Computed values

Compound & Symmetry & Case & measured & Functional & Result \\
\hline
Ag$_{2}$HgSiSeTe$_{3}$ & Cm, no. 8 & Cm order with 50% unlike pairs & - & DFT-PBEsol & relative energy taking the Cm atomic ordering with 67% unlike-species pairs as zero 71.09 meV per atom \\
Ruddlesden-Popper Sr$_{2}$SnO$_{4}$ & I4/mmm, no. 139 & -3% uniaxial strain along [110] & unstrained Sr2SnO4 (Cmce): optical gap 4.6 eV (roughly, at an unstated temperature, by optical absorption) & GLLB-SC & calculated E$_{g}$ (direct) 6.027 eV \\
CaPd$_{2}$SiP & I4mm, no. 107 & - & - & DFT (r2SCAN) & formation energy from the elements -0.9 eV/atom \\
BaSb$_{3}$ & P2$_{1}$/c, no. 14 & - & - & revTPSS & m$_{e}$* 0.35 m_e \\
Pb$_{6}$SiS$_{8}$ & F$\bar{4}$3m, no. 216 & - & - & hybrid DFT (HSE06) & volumetric mass density 4.881 g/cm^3; mean NN distance 2.460 Å; lattice parameter a 12.76 Å; mean first-shell distance at the S site 2.503 Å \\
ordered Ba$_{0.5}$Ca$_{0.5}$Al$_{2}$Se$_{2}$Te$_{2}$ & C222, no. 21 & - & - & hybrid DFT (HSE06) & optical absorption threshold at 10 per micron 3.740 eV; R at 589 nm 18.77 %; refractive index at 589 nm 2.529; imaginary part of the refractive index at 589 nm 0.000; refractive index at 193 nm 2.182; imaginary part of the refractive index at 193 nm 2.167 \\
ordered Mg$_{0.6}$Zn$_{0.4}$S$_{0.4}$Te$_{0.6}$ & Imm2, no. 44 & - & - & PET-OMat-S (machine-learned potential) & isotropic shear modulus μ (Hill approximation) 17.18 GPa; E$_{VRH}$ 45.56 GPa; Poisson's ratio (Voigt–Reuss–Hill average) 0.326; aggregate compressional wave velocity V$_{P}$ 4.144 km/s; polycrystalline shear wave velocity 2.106 km/s; Debye temperature derived from elastic moduli 231.7 K \\
CTe$_{2}$ & P4$_{2}$/mnm, no. 136 & - & - & evGW0@r2SCAN & calculated band-gap energy 2.5 eV \\